First-principles data

PdPtGe (space group I-4m2) / PBEsol / formation energy: -0.45 eV per atom
zinc-blende aluminium phosphide, +2% uniaxial strain along [111] / LAK / strain energy Es: 4.359 meV per atom / applied uniaxial stress (σ > 0 for tension): 3.371 GPa
NiAs-type IrSn, +0.8% biaxial strain in the (0001) plane / r²SCAN / volume per atom: 19.6 A^3/atom; vs lab value: unstrained IrSn (P63/mmc): volume = 19.05 Å³/atom (diffraction)
cubic disodium sulfide / PBEsol / calculated minimum direct band gap: 2.414 eV
Ti2RuAl (space group P4/mmm) / LDA / formation energy: -0.52 eV per atom
rock-salt caesium fluoride (space group Fm-3m), -3% biaxial strain in the (001) plane / GLLB-SC (remark: doubtful) / electron band mass: 0.61 m₀
rock-salt rubidium chloride / PET-OMAD-S (machine-learned potential) / VRH shear modulus G: 8.41 GPa / Young's modulus (Voigt–Reuss–Hill average): 21.55 GPa / single-crystal elastic constant C11: 37.87 GPa / single-crystal elastic constant C12: 5.58 GPa / single-crystal elastic constant C44: 5.27 GPa / Poisson's ratio (Hill): 0.280; vs lab value: shear modulus = 7.63 GPa (rock salt, 295 K, Hill average from single-crystal stiffnesses, ultrasonic pulse), Young's modulus = 19 GPa (polycrystal, 298 K), C11 = 36.45 GPa (rock salt, single crystal), C12 = 6.1 GPa (rock salt, single crystal), C44 = 4.68 GPa (cubic, single crystal, 300 K), Poisson's ratio = 0.297 (isotropic average of measured elastic constants)
GeSiO4 (space group I-4) / HSE03 / calculated minimum direct band gap: 6.478 eV